Dy3CoGaS7 (P63): calculated and measured properties

Lattice constant a: measured: 9.531 Å (powder XRD) | calculated: DFT-PBE 9.52 Å
Lattice constant c: measured: 6.073 Å (powder XRD) | calculated: DFT-PBE 6.172 Å